Relaxed structures from a DFT study of interstitial N in TiO2 (P42/mnm)

They can include metastable forms and reference structures, such as a clean host or a free molecule. Learned potentials proposed many of the starting structures, and made any amorphous part.

A periodic cell (NO52Ti26, charge +5), relaxed in r2SCAN with forces of up to 0.20 eV/Å left:
79
Lattice="9.1927 0 -2.9531 0 4.5963 -8.8593 4.5963 9.1927 0" pbc="T T T"
O 8.334 5.496 -10.359
Ti 6.928 6.987 -10.395
O 10.045 8.325 -10.369
O 10.089 12.841 -10.367
O 8.277 10.179 -10.289
Ti 11.503 11.396 -10.291
Ti 4.902 4.616 -8.983
O 6.032 6.039 -8.858
O 10.544 6.09 -8.863
O 7.82 7.813 -8.875
Ti 4.62 9.153 -8.851
Ti 9.181 9.196 -8.853
O 12.436 12.397 -8.901
O 1.605 5.593 -8.814
O 3.198 7.741 -8.822
O 6.002 10.629 -8.837
O 10.611 10.586 -8.837
O 7.597 12.792 -8.808
Ti 9.136 4.776 -8.743
N 2.304 4.597 -8.129
O 1.31 3.909 -7.454
O 5.48 3.72 -7.415
O 3.291 5.288 -7.447
Ti 6.895 6.963 -7.385
O 5.536 8.337 -7.381
O 10.113 8.296 -7.389
O 3.672 10.039 -7.386
O 8.332 10.084 -7.382
O 12.907 10.092 -7.384
Ti 11.566 11.516 -7.402
O 8.296 5.516 -7.344
Ti 2.251 7.162 -7.276
Ti 6.921 11.221 -7.311
O 5.946 6.012 -5.954
O 3.242 3.108 -5.906
O 7.799 3.204 -5.914
O 10.609 5.955 -5.886
O 3.245 7.763 -5.896
O 7.808 7.797 -5.912
Ti 4.561 9.19 -5.888
Ti 9.331 9.166 -5.893
O 5.944 10.622 -5.906
O 10.6 10.607 -5.921
Ti 4.657 4.447 -5.822
Ti 9.236 4.443 -5.84
O 8.31 0.942 -4.455
O 0.915 3.715 -4.459
O 3.685 5.451 -4.469
O 8.294 5.496 -4.466
Ti 6.923 6.89 -4.541
O 5.507 8.301 -4.452
Ti 2.29 2.329 -4.437
Ti 6.843 2.266 -4.419
O 10.089 3.633 -4.362
O 5.495 3.688 -4.412
Ti 2.29 6.831 -4.355
Ti 11.44 6.864 -4.427
O 10.104 8.29 -4.41
O 8.29 10.081 -4.45
O 6.038 1.388 -2.955
O 3.199 3.211 -2.96
O 7.772 3.241 -2.967
Ti 9.115 4.721 -2.955
O 5.968 5.99 -2.992
O 10.574 5.986 -2.953
O 3.189 7.777 -2.951
Ti 4.66 9.15 -2.997
Ti 9.078 9.209 -3.001
Ti 13.496 9.174 -3.045
O 1.441 1.39 -2.922
Ti 4.544 4.675 -2.919
O 12.389 7.739 -2.927
O 7.744 7.801 -2.945
Ti 2.423 2.326 -1.551
Ti 6.746 6.871 -1.598
O 3.788 0.949 -1.478
O 5.484 3.71 -1.487
O 3.701 5.487 -1.453
O 5.407 8.247 -1.476

A periodic cell (NO52Ti26, charge +5), relaxed in r2SCAN with forces of up to 0.25 eV/Å left:
79
Lattice="9.1927 0 -2.9531 0 4.5963 -8.8593 4.5963 9.1927 0" pbc="T T T"
O 8.273 5.52 -10.398
O 10.116 13 -10.354
Ti 6.861 6.906 -10.283
O 10.125 8.329 -10.346
O 8.241 10.023 -10.337
Ti 11.557 11.706 -10.271
Ti 9.142 4.743 -8.934
O 1.371 6.044 -8.881
O 5.979 6.019 -8.866
O 10.58 6.036 -8.895
O 3.185 7.805 -8.892
O 7.792 7.786 -8.879
Ti 9.275 9.307 -8.88
O 5.959 10.596 -8.856
O 10.582 10.66 -8.906
O 7.776 12.372 -8.9
O 12.386 12.462 -8.853
Ti 4.6 4.508 -8.822
Ti 4.602 9.118 -8.845
O 3.612 10.13 -7.454
O 0.874 3.737 -7.403
O 5.468 3.685 -7.39
O 3.685 5.492 -7.401
O 8.322 5.544 -7.372
Ti 2.387 6.848 -7.41
Ti 6.913 6.946 -7.438
Ti 11.42 6.948 -7.441
O 5.447 8.316 -7.377
O 10.038 8.318 -7.365
O 8.259 10.118 -7.422
O 12.856 10.152 -7.408
Ti 6.816 11.607 -7.36
Ti 11.46 11.506 -7.325
Ti 9.331 4.591 -6.057
Ti 8.996 9.237 -6.016
Ti 4.466 9.303 -5.974
O 3.18 3.196 -5.918
O 7.775 3.262 -5.902
Ti 4.527 4.593 -5.878
O 5.989 5.959 -5.945
O 10.674 5.977 -5.94
O 3.173 7.827 -5.928
O 7.677 7.867 -5.917
O 5.968 10.622 -5.929
O 10.578 10.568 -5.898
Ti 11.764 6.889 -4.554
Ti 2.278 2.268 -4.459
Ti 6.893 2.307 -4.493
O 0.907 3.726 -4.487
Ti 6.568 6.939 -4.549
O 8.292 0.926 -4.442
O 5.466 3.696 -4.447
O 10.059 3.772 -4.432
O 3.718 5.53 -4.449
O 8.476 5.929 -4.394
O 9.863 7.911 -4.398
O 5.446 8.367 -4.449
O 8.274 10.074 -4.419
N 9.175 6.92 -3.717
O 6.003 1.421 -2.991
O 1.358 1.465 -2.971
O 3.187 3.207 -2.972
O 7.738 3.223 -2.993
Ti 4.594 4.545 -2.992
O 6.018 6.024 -2.987
O 10.171 6.233 -3.034
O 8.178 7.613 -3.029
O 12.357 7.806 -3.006
O 3.173 7.869 -2.994
Ti 4.606 9.292 -2.972
Ti 9.143 4.354 -2.868
Ti 9.174 9.493 -2.843
O 5.53 8.317 -1.551
O 3.623 0.918 -1.462
Ti 2.247 2.393 -1.492
O 5.497 3.709 -1.499
O 3.709 5.481 -1.483
Ti 6.832 6.75 -1.395
Ti 0.06 0.039 -0.08

A periodic cell (NO128Ti64, charge +5), relaxed in r2SCAN with forces of up to 0.10 eV/Å left:
193
Lattice="-9.1927 -9.1927 0 9.1927 -9.1927 0 0 -9.1927 11.8124" pbc="T T T"
O 1.395 -16.968 0
Ti -4.655 -13.742 0.025
O 5.999 -12.41 0.038
O -5.985 -10.57 0.039
Ti 4.671 -9.233 0.02
O -3.197 -7.791 0.007
O -5.982 -5.997 0.007
O -1.382 -6.013 -0.001
Ti -9.178 -9.248 0.08
Ti 0.012 -4.538 0.078
O -0.899 -12.875 1.44
Ti -2.325 -11.496 1.422
Ti 2.338 -11.478 1.421
O 0.913 -10.101 1.444
O -0.903 -17.485 1.484
Ti -2.316 -16.089 1.454
Ti 2.279 -16.111 1.507
O -3.715 -14.677 1.457
O 0.904 -14.674 1.473
O -5.524 -12.889 1.486
O 3.708 -12.886 1.458
O -8.292 -10.09 1.503
O -3.694 -10.092 1.46
O 5.537 -10.088 1.486
O -5.492 -8.289 1.474
O -0.89 -8.302 1.471
O 3.728 -8.301 1.456
Ti -2.261 -6.861 1.499
Ti 2.332 -6.892 1.46
O -3.685 -5.495 1.475
O 0.917 -5.492 1.484
O -0.886 -3.697 1.503
Ti -6.92 -11.52 1.565
Ti 6.942 -11.455 1.56
O -1.395 -15.15 2.936
Ti 4.578 -13.752 2.922
Ti -0.034 -13.746 2.863
O -3.19 -12.4 2.939
O 1.405 -12.379 2.921
O -1.392 -10.596 2.922
O 3.203 -10.578 2.939
Ti -4.557 -9.215 2.917
Ti 0.039 -9.223 2.863
O 1.407 -7.826 2.937
Ti -0.007 -18.345 3.003
O -3.181 -16.961 2.965
O 1.405 -16.979 2.967
O 3.207 -15.18 2.95
Ti -4.587 -13.815 2.968
O -7.799 -12.395 2.981
O 6.013 -12.386 2.952
O -5.998 -10.59 2.954
O 7.815 -10.582 2.979
Ti 4.602 -9.169 2.963
O -3.193 -7.796 2.95
O -1.39 -5.998 2.965
O 3.194 -6.017 2.967
Ti 0.014 -4.631 3
Ti -2.257 -11.472 4.341
Ti 2.258 -11.495 4.343
O 0.907 -19.269 4.44
O 3.707 -17.475 4.418
O -0.887 -17.448 4.442
Ti 2.352 -16.098 4.434
Ti -2.253 -16.018 4.396
O -3.697 -14.691 4.429
O 0.928 -14.686 4.385
O 5.5 -14.692 4.417
O -5.495 -12.892 4.429
O -0.847 -12.864 4.449
O 3.721 -12.875 4.424
O 8.3 -12.9 4.438
O -3.707 -10.101 4.424
O 0.86 -10.112 4.449
O 5.509 -10.085 4.428
O -0.916 -8.29 4.386
O 3.709 -8.287 4.429
Ti 2.259 -6.954 4.402
Ti -2.346 -6.879 4.432
O 0.9 -5.529 4.442
Ti -6.885 -11.481 4.469
Ti 6.895 -11.499 4.469
Ti 0.162 -13.829 5.775
Ti -0.155 -9.148 5.779
Ti -0.001 -22.986 5.919
O -1.395 -19.779 5.912
O 3.212 -19.773 5.913
Ti 0.007 -18.381 5.919
Ti -4.522 -18.324 5.89
Ti 4.56 -18.345 5.863
O -3.167 -16.966 5.882
O 1.401 -16.959 5.909
O -6.014 -15.206 5.884
O 3.204 -15.17 5.909
O -1.379 -15.109 5.944
Ti -4.667 -13.838 5.898
Ti 4.625 -13.827 5.86
O -7.784 -12.392 5.912
O -3.19 -12.444 5.865
O 1.5 -12.425 5.893
O 5.997 -12.396 5.912
O -1.487 -10.552 5.894
O 3.202 -10.534 5.867
O 1.392 -7.867 5.943
O -3.19 -7.804 5.908
O -1.39 -6.018 5.908
Ti -6.875 -16.087 7.342
Ti -2.303 -16.089 7.337
Ti -2.58 -11.489 7.252
Ti 2.592 -11.491 7.252
O -0.895 -22.089 7.384
Ti -2.298 -20.692 7.391
Ti 2.307 -20.68 7.394
O -3.711 -19.297 7.373
O 0.911 -19.274 7.381
O -5.474 -17.469 7.372
O -0.899 -17.472 7.383
O 3.696 -17.477 7.38
Ti 2.313 -16.106 7.389
Ti 6.882 -16.07 7.382
O -8.281 -14.697 7.381
O -3.708 -14.703 7.372
O 5.509 -14.692 7.38
O 0.894 -14.627 7.412
O -5.468 -12.876 7.374
O 3.714 -12.919 7.39
O -0.686 -12.482 7.434
O 0.696 -10.497 7.434
O -3.699 -10.057 7.389
O -0.881 -8.351 7.412
N 0.006 -11.489 8.116
Ti 0.013 -22.98 8.845
Ti -4.555 -18.354 8.844
Ti 0.002 -18.392 8.846
O -7.755 -16.978 8.847
O -1.427 -15.193 8.846
O -3.13 -12.377 8.825
O 0.998 -12.181 8.8
O -0.988 -10.797 8.8
O 3.14 -10.603 8.827
O -3.202 -21.589 8.854
O 1.418 -21.584 8.854
O -1.402 -19.778 8.853
O 3.217 -19.776 8.854
Ti 4.611 -18.355 8.891
O -3.197 -16.993 8.855
O 1.393 -16.966 8.862
O 5.986 -16.967 8.863
O -5.983 -15.181 8.857
O 3.219 -15.203 8.863
O 7.815 -15.204 8.862
Ti -4.613 -13.834 8.851
Ti 4.603 -13.821 8.889
Ti 0.002 -14.072 8.984
Ti 0.008 -8.908 8.99
O 0.916 -23.887 10.323
O -0.894 -22.083 10.324
O 3.73 -22.077 10.329
Ti -2.301 -20.681 10.313
Ti 2.326 -20.686 10.313
O -3.716 -19.288 10.328
O 0.91 -19.28 10.323
O 5.581 -19.296 10.291
O -5.502 -17.485 10.329
O -0.899 -17.478 10.322
Ti 2.36 -16.161 10.345
Ti 6.854 -16.004 10.343
O -3.677 -14.689 10.329
O -0.93 -12.983 10.343
O 3.626 -12.874 10.293
O 0.941 -9.998 10.343
O 3.723 -17.509 10.353
O 8.243 -17.485 10.369
Ti -6.86 -16.066 10.383
Ti -2.315 -16.117 10.38
O 0.96 -14.686 10.367
O 5.483 -14.662 10.352
Ti -2.345 -11.652 10.451
Ti 2.364 -11.334 10.454
O -1.397 -24.372 11.807
Ti 0.028 -22.981 11.767
O -3.226 -21.575 11.794
O 1.42 -21.581 11.797
O -1.405 -19.781 11.796
O 3.241 -19.787 11.794
Ti -0.002 -18.383 11.768
Ti -4.576 -18.332 11.798
O 1.411 -16.991 11.807
O 5.998 -16.978 11.805
O 3.208 -15.192 11.805
Ti -4.607 -13.838 11.803
O 1.381 -12.343 11.79
O -1.369 -10.637 11.788

A periodic cell (NO52Ti26, charge +5), relaxed in r2SCAN with forces of up to 0.23 eV/Å left:
79
Lattice="9.1927 0 -2.9531 0 4.5963 -8.8593 4.5963 9.1927 0" pbc="T T T"
Ti 13.738 13.746 -11.785
O 8.285 5.449 -10.357
O 8.273 10.074 -10.354
Ti 6.802 6.884 -10.32
O 10.099 8.347 -10.335
Ti 11.449 11.443 -10.342
O 10.102 12.893 -10.331
Ti 4.48 4.586 -8.945
Ti 9.245 4.601 -8.888
O 1.319 6.007 -8.908
O 10.518 6.057 -8.852
O 7.825 7.757 -8.895
Ti 9.151 9.262 -8.876
O 5.958 10.582 -8.885
O 7.812 12.313 -8.883
O 12.391 12.387 -8.854
O 5.988 5.94 -8.82
O 3.172 7.764 -8.849
Ti 4.547 9.088 -8.786
O 10.563 10.636 -8.845
O 3.51 5.434 -7.509
Ti 7.024 6.824 -7.469
Ti 2.085 6.912 -7.457
Ti 6.83 11.422 -7.526
Ti 11.682 11.434 -7.468
O 0.953 3.705 -7.378
O 8.308 5.439 -7.377
O 5.536 8.295 -7.395
O 10.136 8.411 -7.366
O 8.214 10.037 -7.4
O 12.852 9.988 -7.407
Ti 11.292 6.95 -7.298
O 3.673 10.029 -7.345
O 5.46 3.599 -7.071
O 3.639 3.046 -5.913
N 4.958 3.044 -5.916
O 7.901 3.088 -5.928
Ti 9.247 4.503 -5.944
Ti 4.287 5.797 -5.909
O 10.521 6.035 -5.87
O 6.051 6.063 -5.928
O 3.388 7.485 -5.912
O 7.846 7.747 -5.927
Ti 9.04 9.142 -5.904
Ti 4.747 9.239 -5.92
O 6.023 10.639 -5.907
O 10.276 10.875 -5.911
O 5.465 3.623 -4.79
O 0.999 3.707 -4.474
O 8.293 5.446 -4.47
O 10.148 8.365 -4.47
O 12.843 10.021 -4.466
Ti 7.099 2.27 -4.374
O 10.121 3.7 -4.421
Ti 7.02 6.861 -4.405
Ti 11.484 6.923 -4.411
O 5.549 8.28 -4.442
O 8.239 10.017 -4.404
Ti 2.281 2.203 -4.32
O 3.513 5.44 -4.303
O 1.37 1.397 -2.954
O 5.987 1.428 -2.983
O 3.234 3.125 -2.951
O 7.772 3.21 -2.956
Ti 9.183 4.649 -2.98
O 5.992 5.928 -3.022
O 10.564 6.016 -2.964
O 3.204 7.748 -2.959
O 7.831 7.747 -2.954
Ti 4.62 9.036 -2.971
Ti 9.29 9.184 -2.978
Ti 4.5 4.628 -2.867
O 12.407 7.745 -2.943
O 3.684 0.86 -1.465
Ti 2.276 2.313 -1.464
O 5.473 3.666 -1.474
O 3.673 5.463 -1.489
Ti 6.858 6.875 -1.548
O 5.506 8.258 -1.494

A periodic cell (NO128Ti64, charge +5), relaxed in r2SCAN:
193
Lattice="-9.1927 -9.1927 0 9.1927 -9.1927 0 0 -9.1927 11.8124" pbc="T T T"
O 1.406 -16.978 0.004
O 3.216 -15.179 0.026
O 1.405 -12.373 0.008
O 5.993 -12.391 0.011
O -1.398 -10.593 0.015
O 3.209 -10.584 0.002
Ti -4.595 -9.186 0.007
Ti -0.018 -9.18 0.045
O -3.2 -7.784 0.012
O -1.404 -5.991 0.001
Ti 0 -4.604 0.004
Ti 4.621 -13.794 0.083
Ti -2.352 -16.077 1.423
Ti -2.336 -11.528 1.444
Ti -6.926 -11.441 1.422
Ti 2.33 -6.868 1.393
O -0.916 -17.464 1.47
Ti 2.312 -16.108 1.516
O -3.707 -14.67 1.472
O 0.907 -14.685 1.482
O -5.505 -12.882 1.476
O -0.895 -12.886 1.474
O 3.7 -12.889 1.486
Ti 2.33 -11.466 1.482
Ti 6.913 -11.468 1.492
O -8.302 -10.064 1.466
O -3.7 -10.115 1.486
O 0.919 -10.072 1.475
O 5.523 -10.072 1.473
O -5.491 -8.299 1.48
O -0.894 -8.284 1.489
O 3.712 -8.292 1.467
Ti -2.297 -6.912 1.503
O -3.679 -5.486 1.492
O 0.922 -5.487 1.474
O -0.903 -3.707 1.478
Ti -4.675 -13.737 2.844
Ti -0.028 -18.353 2.876
O -1.426 -15.123 2.95
Ti 0.058 -13.756 2.921
O -7.855 -12.351 2.903
O 1.403 -12.368 2.945
O -1.371 -10.583 2.914
Ti 4.626 -9.17 2.948
O 1.401 -7.779 2.921
O 3.249 -6.017 2.948
Ti -0.023 -4.613 2.946
O 1.381 -16.981 2.962
O -3.201 -16.923 2.971
O 3.22 -15.203 2.965
Ti 4.596 -13.786 2.989
O -3.184 -12.435 3.013
O 5.992 -12.365 2.963
O -6.027 -10.588 2.951
O 3.233 -10.604 2.958
O 7.819 -10.587 2.956
Ti -4.601 -9.238 2.972
Ti 0.005 -9.212 2.964
O -3.196 -7.789 2.964
O -1.377 -6.004 2.956
Ti -2.119 -16.061 4.337
O -5.645 -12.903 4.318
Ti -7.085 -11.461 4.327
Ti 2.257 -6.958 4.306
O 0.905 -19.22 4.431
O -0.954 -17.497 4.444
Ti 2.31 -16.106 4.445
O 0.921 -14.684 4.41
O 5.52 -14.679 4.435
O -0.86 -12.873 4.438
O 3.694 -12.897 4.435
O 8.298 -12.904 4.426
Ti -2.146 -11.463 4.38
Ti 2.293 -11.505 4.409
Ti 6.894 -11.491 4.43
O -3.663 -10.1 4.421
O 0.94 -10.064 4.428
O -0.868 -8.278 4.426
O 3.654 -8.338 4.408
Ti -2.273 -6.884 4.421
O 0.98 -5.466 4.438
O 3.681 -17.538 4.46
O 5.552 -10.018 4.466
O -3.749 -14.746 4.76
O 1.361 -21.517 5.905
O -1.352 -19.798 5.906
Ti -0.013 -18.405 5.904
O 1.369 -16.966 5.904
O -3.527 -16.667 5.905
O -5.571 -15.319 5.904
N -4.249 -15.321 5.903
O -1.338 -15.231 5.903
O 3.217 -15.204 5.905
Ti -9.17 -13.797 5.903
Ti 0.065 -13.808 5.903
Ti 4.609 -13.796 5.905
Ti -4.869 -12.497 5.907
O 1.415 -12.388 5.904
O 5.991 -12.369 5.904
O -3.096 -12.305 5.904
O -5.797 -10.843 5.905
O -1.325 -10.551 5.906
O 3.205 -10.621 5.904
Ti 4.484 -9.281 5.904
Ti -4.492 -9.139 5.906
Ti 0.051 -9.141 5.906
O -3.172 -7.793 5.906
O 1.458 -7.706 5.904
O -1.37 -6 5.905
O -3.749 -14.738 7.035
O -3.642 -19.211 7.342
O -0.895 -22.097 7.384
Ti -2.285 -20.698 7.377
O 0.904 -19.218 7.378
O -5.539 -17.532 7.401
O -0.956 -17.495 7.366
O 3.679 -17.539 7.35
Ti 2.317 -16.115 7.365
Ti 6.923 -16.075 7.39
O -8.211 -14.659 7.371
O 0.92 -14.685 7.397
O 5.52 -14.679 7.375
O -0.859 -12.875 7.37
O 3.696 -12.898 7.375
Ti -2.14 -11.456 7.424
Ti 2.3 -11.502 7.404
O -3.66 -10.102 7.389
O 0.943 -10.063 7.381
O -0.867 -8.278 7.385
Ti 2.112 -20.644 7.483
Ti -6.926 -16.157 7.506
Ti -2.117 -16.054 7.468
O -5.646 -12.904 7.495
O -3.201 -21.558 8.847
Ti 4.603 -18.433 8.842
O 1.38 -16.981 8.847
O 5.998 -16.982 8.846
O -3.204 -16.918 8.835
O 3.22 -15.204 8.844
Ti 4.599 -13.785 8.822
O -3.184 -12.438 8.799
Ti 0.009 -9.208 8.845
Ti -0.004 -23.009 8.862
O 1.338 -21.541 8.905
O -1.375 -19.78 8.853
O 3.167 -19.778 8.858
Ti -4.543 -18.368 8.857
Ti -0.034 -18.351 8.934
O -7.791 -16.971 8.89
O -5.943 -15.209 8.861
O 7.817 -15.196 8.855
O -1.426 -15.12 8.86
Ti 0.067 -13.759 8.88
O 1.405 -12.368 8.864
O -1.369 -10.583 8.895
O 3.236 -10.606 8.851
Ti -4.67 -13.723 8.969
O 0.924 -23.87 10.335
O -0.903 -22.091 10.33
O 3.686 -22.071 10.335
Ti -2.276 -20.667 10.316
O -3.669 -19.263 10.334
O 0.888 -19.255 10.344
O 5.495 -19.309 10.323
O -5.481 -17.484 10.342
O -0.919 -17.463 10.339
O 3.704 -17.492 10.326
O 8.3 -17.478 10.321
Ti 2.315 -16.11 10.291
Ti 6.898 -16.102 10.308
O -3.709 -14.669 10.34
O 0.908 -14.687 10.327
O 5.514 -14.681 10.318
O -0.892 -12.887 10.335
O 3.701 -12.892 10.325
Ti 2.336 -11.468 10.326
O 0.922 -10.072 10.333
Ti 2.262 -20.627 10.387
Ti -6.85 -16.066 10.411
Ti -2.358 -16.064 10.387
Ti -2.322 -11.538 10.365
Ti 4.623 -13.8 11.732
O -1.404 -24.377 11.807
Ti -0.005 -22.986 11.803
O -3.202 -21.584 11.798
O -5.981 -19.778 11.808
Ti 4.602 -18.383 11.8
O 1.405 -16.979 11.804
O 5.992 -16.978 11.797
O 3.216 -15.181 11.783
O 1.405 -12.375 11.801
O -1.395 -10.594 11.796
Ti -0.007 -9.18 11.762

A periodic cell (NO52Ti26, charge +5), relaxed in r2SCAN with forces of up to 0.16 eV/Å left:
79
Lattice="9.1927 0 -2.9531 0 4.5963 -8.8593 4.5963 9.1927 0" pbc="T T T"
O 10.03 12.712 -10.481
O 8.375 5.571 -10.399
Ti 6.946 7.006 -10.387
O 10.023 8.264 -10.379
O 8.307 10.193 -10.327
Ti 11.487 11.306 -10.348
O 7.396 3.434 -8.864
Ti 5.49 4.351 -8.863
Ti 9.255 4.745 -8.873
O 6.131 6.014 -8.878
O 10.644 5.993 -8.896
O 7.795 7.859 -8.875
Ti 9.169 9.254 -8.862
O 10.646 10.503 -8.854
O 6.061 10.639 -8.86
N 3.011 4.98 -8.842
O 1.74 5.635 -8.837
O 3.142 7.882 -8.849
Ti 4.676 9.214 -8.846
O 7.662 12.808 -8.84
O 3.677 5.448 -7.727
O 8.321 5.545 -7.372
Ti 6.962 6.986 -7.386
O 5.506 8.3 -7.402
O 10.047 8.28 -7.391
O 3.767 10.137 -7.354
O 12.953 10.128 -7.403
O 8.32 10.181 -7.406
Ti 11.468 6.903 -7.313
Ti 2.264 7.143 -7.317
Ti 11.583 11.429 -7.34
Ti 6.777 11.482 -7.29
O 5.369 12.803 -7.326
O 5.447 3.519 -7.237
Ti 9.127 4.524 -5.982
O 5.949 6.007 -5.976
Ti 9.198 9.252 -5.978
O 3.118 3.244 -5.893
O 7.771 3.184 -5.883
O 10.608 5.952 -5.917
O 3.219 7.802 -5.911
O 7.766 7.838 -5.899
Ti 4.634 9.142 -5.87
O 6.036 10.548 -5.886
O 10.637 10.524 -5.889
Ti 4.603 4.499 -5.803
O 0.818 3.651 -4.462
O 8.27 5.53 -4.464
Ti 11.469 6.824 -4.464
Ti 6.855 6.875 -4.533
O 8.334 0.925 -4.38
Ti 2.313 2.248 -4.404
Ti 6.862 2.19 -4.39
O 5.453 3.673 -4.433
O 10.034 3.669 -4.405
O 3.704 5.503 -4.428
O 5.473 8.279 -4.409
O 10.046 8.255 -4.439
O 8.306 10.118 -4.431
Ti 9.192 9.067 -3.067
O 7.741 3.253 -2.996
Ti 9.074 4.705 -2.994
O 10.602 5.914 -2.98
O 6.002 5.976 -2.975
O 3.149 7.816 -2.952
O 7.72 7.841 -2.97
O 12.323 7.761 -2.956
O 1.442 1.393 -2.898
O 5.966 1.388 -2.899
O 3.206 3.205 -2.935
Ti 4.569 4.654 -2.924
Ti 13.619 9.023 -2.926
Ti 4.633 9.217 -2.915
Ti 6.803 6.888 -1.597
Ti 2.264 2.53 -1.522
O 5.491 3.718 -1.468
O 3.72 5.523 -1.474
O 5.428 8.242 -1.487
O 3.659 0.841 -1.107

A periodic cell (NO128Ti64, charge +5), relaxed in r2SCAN with forces of up to 0.10 eV/Å left:
193
Lattice="-9.1927 -9.1927 0 9.1927 -9.1927 0 0 -9.1927 11.8124" pbc="T T T"
O -1.418 -15.149 0.001
O 3.145 -15.148 0
Ti -4.611 -13.773 0.004
Ti -0.019 -13.784 0.002
Ti 4.585 -13.741 0.003
O -3.151 -12.439 0
O 1.415 -12.436 0
O 5.992 -12.391 0
O 3.174 -10.579 0
O 7.753 -10.597 0
O -1.772 -10.339 0.005
O -6.087 -10.19 0.002
Ti -3.64 -9.448 0.002
Ti 4.585 -9.185 0.001
N -6.157 -8.833 0.002
O -7.427 -8.177 0.001
O -3.076 -7.761 0.002
O 1.38 -7.788 0.003
O 6.017 -7.813 0.001
O 3.18 -5.978 0.001
O -1.377 -5.938 0.001
Ti 0.043 -4.568 0.002
O 1.474 -3.155 0.002
Ti -0.118 -0.134 0
O -5.51 -8.357 1.129
O -0.821 -17.437 1.434
O 0.82 -10.131 1.435
Ti -2.316 -16.075 1.466
O -3.72 -14.697 1.481
O 0.88 -14.744 1.462
O -0.846 -12.875 1.466
O 3.695 -12.883 1.493
O -5.474 -12.818 1.467
Ti -2.243 -11.603 1.549
Ti 2.281 -11.482 1.46
Ti 6.879 -11.507 1.507
O -8.34 -10.149 1.494
O 5.483 -10.109 1.468
O 3.702 -8.278 1.469
O -0.892 -8.246 1.507
Ti 2.304 -6.875 1.476
Ti -2.256 -6.776 1.527
O -3.694 -5.483 1.464
O 0.9 -5.479 1.484
O -0.878 -3.669 1.477
Ti 2.322 -15.888 1.583
Ti -6.982 -11.54 1.602
O -3.735 -10.261 1.63
O -3.175 -17.003 2.94
O 1.472 -17.006 2.921
O -1.402 -15.168 2.944
O 1.395 -12.416 2.94
O 3.172 -10.577 2.936
O 7.778 -10.567 2.944
Ti -0.018 -9.206 2.938
Ti 4.606 -9.198 2.907
O -3.25 -7.797 2.904
O 1.408 -7.806 2.945
O 3.18 -5.978 2.946
Ti -0.034 -4.602 2.947
Ti 0.035 -18.332 2.956
O 3.255 -15.214 2.967
Ti -4.61 -13.789 2.958
Ti 0.012 -13.811 3.028
Ti 4.644 -13.736 2.978
O -7.789 -12.403 2.988
O -3.159 -12.446 2.979
O 6.018 -12.397 2.962
O -6.035 -10.551 2.964
O -1.398 -10.618 2.964
O -1.405 -5.976 2.994
Ti -4.552 -9.286 3.096
O 0.892 -19.281 4.437
O -0.881 -17.466 4.424
O 3.707 -17.506 4.45
Ti -2.291 -16.071 4.407
O -3.71 -14.698 4.426
O 0.911 -14.718 4.424
O 5.493 -14.696 4.434
O -5.49 -12.872 4.432
O -0.882 -12.91 4.439
O 3.698 -12.891 4.422
O 8.309 -12.88 4.436
Ti 2.277 -11.496 4.385
Ti 6.937 -11.451 4.431
O 0.892 -10.096 4.428
O 5.489 -10.101 4.414
O -0.925 -8.304 4.421
O 3.7 -8.284 4.405
Ti 2.284 -6.892 4.394
O 0.898 -5.502 4.419
Ti 2.31 -16.138 4.508
Ti -2.275 -11.554 4.468
Ti -6.885 -11.465 4.515
O -3.699 -10.118 4.451
Ti -2.347 -6.949 4.464
Ti 4.575 -9.178 5.805
O -1.4 -19.782 5.913
O 3.196 -19.777 5.937
Ti -0.009 -18.39 5.919
O -3.205 -17.002 5.888
O 1.4 -16.997 5.923
O 5.99 -17.004 5.927
O -5.999 -15.198 5.906
O -1.407 -15.199 5.918
O 3.193 -15.2 5.91
Ti -4.61 -13.803 5.905
Ti 4.59 -13.799 5.914
O -7.792 -12.399 5.92
O -3.187 -12.394 5.919
O 1.4 -12.399 5.895
O 6.006 -12.396 5.896
O -1.401 -10.589 5.904
O 3.197 -10.585 5.877
Ti -0.009 -9.2 5.897
O 1.4 -7.805 5.89
O -1.406 -6.006 5.897
Ti 0.008 -4.633 5.864
Ti 4.574 -18.365 6.006
Ti 0.004 -13.823 5.956
Ti -2.272 -20.752 7.347
Ti -6.893 -16.158 7.318
Ti -2.35 -16.138 7.35
Ti 2.312 -11.472 7.296
O -0.88 -22.102 7.377
Ti 2.278 -20.688 7.426
O -3.699 -19.312 7.363
O 0.89 -19.289 7.387
O -5.487 -17.507 7.362
O -0.928 -17.498 7.393
O 3.699 -17.477 7.41
Ti 2.266 -16.1 7.432
Ti 6.91 -16.078 7.406
O -8.283 -14.717 7.39
O -3.702 -14.696 7.38
O 0.896 -14.696 7.396
O 5.482 -14.703 7.391
O -5.496 -12.89 7.394
O -0.886 -12.879 7.379
O 3.703 -12.876 7.384
Ti -2.267 -11.454 7.381
O -3.707 -10.1 7.401
O 0.895 -10.091 7.378
O -0.879 -8.274 7.39
Ti -4.553 -18.482 8.718
Ti 0.015 -23.006 8.79
O -3.162 -21.646 8.832
O -5.938 -15.216 8.847
O -1.407 -15.17 8.822
Ti -4.556 -13.739 8.84
O 1.404 -12.405 8.825
O 1.395 -21.608 8.872
O -1.403 -19.815 8.852
O 3.172 -19.77 8.878
Ti -0.055 -18.43 8.874
Ti 4.601 -18.39 8.908
O -7.719 -17.008 8.891
O -3.252 -16.989 8.911
O 1.405 -16.999 8.872
O 6.019 -17.005 8.874
O 3.176 -15.175 8.869
O 7.791 -15.168 8.871
Ti -0.036 -13.794 8.873
Ti 4.573 -13.813 8.859
O -3.178 -12.398 8.853
O -1.416 -10.565 8.869
O 3.158 -10.553 8.851
Ti 0.021 -9.167 8.861
O -3.732 -19.451 10.183
Ti -6.87 -15.892 10.229
Ti 2.216 -11.548 10.21
O -0.845 -22.068 10.347
O 3.694 -22.076 10.321
Ti -2.273 -20.833 10.282
O 5.481 -19.302 10.346
O 3.7 -17.47 10.348
O -0.895 -17.443 10.31
Ti 2.289 -16.082 10.337
Ti 6.881 -16.08 10.344
Ti -2.261 -15.971 10.287
O -3.695 -14.678 10.35
O 0.898 -14.672 10.332
O 5.473 -14.7 10.336
O -0.88 -12.86 10.337
O 3.718 -12.82 10.349
Ti -2.327 -11.512 10.312
O 0.853 -10.152 10.319
O 0.882 -23.939 10.351
Ti 2.28 -20.674 10.351
O 0.82 -19.324 10.381
O 8.373 -17.438 10.379
O -5.509 -17.552 10.691
Ti -0.005 -18.29 11.811
